{"formula": "tetragonal WO3", "sg": "No. 129", "xc": "AM05", "mean atomic volume [Å³/atom]": 14.0, "experiment": "volume 13.83 Å³/atom (diffraction)"}
{"formula": "cubic perovskite FeCaO3", "sg": "No. 221", "xc": "MACE-MPA-0 (machine-learned potential)", "lowest optical phonon frequency at Γ (imaginary shown as negative) [cm⁻¹]": -57.53}
{"formula": "CaAl2Si2-type BaMg2As2", "sg": "P-3m1", "xc": "r2SCAN0", "computed direct band gap [eV]": 3.142}
{"formula": "CuHfY", "sg": "No. 129", "xc": "MACE-MPA-0 (machine-learned potential)", "remark": "without LO-TO splitting", "highest Γ-point phonon frequency [cm⁻¹]": 192}
{"formula": "K2GaYO4", "sg": "P2/m", "case": "on the lattice of K2GaInO4", "xc": "HSE", "mean nearest-neighbour distance [Å]": 2.229, "average distance from the Y site to its 6 nearest neighbors [Å]": 2.223}
{"formula": "γ′-Ni3Al", "sg": "Pm-3m", "xc": "vdW-DF2", "lowest optical phonon frequency at Γ (imaginary shown as negative) [cm⁻¹]": 169.7}
{"formula": "SnY6SiC2", "sg": "No. 225", "xc": "HSE", "remark": "without LO-TO splitting", "highest Γ-point phonon frequency [cm⁻¹]": 509}
{"formula": "NbCsO3", "sg": "No. 160", "xc": "LDA (VWN)", "computed bandgap [eV]": 2.96}
{"formula": "AlInN2", "sg": "No. 166", "xc": "LDA", "mean atomic volume [Å³/atom]": 10.2}
{"formula": "K4H3F", "sg": "No. 139", "xc": "GGA-PBEsol", "bulk elastic modulus [GPa]": 18}
{"formula": "PbTi5", "sg": "No. 65", "xc": "GGA-PBEsol", "density of states within about 0.2 eV of the Fermi energy [states/eV per atom]": 1.266}
{"formula": "Ni10SnSi", "sg": "C2/m", "xc": "r²SCAN", "E_f [eV/atom]": -0.12}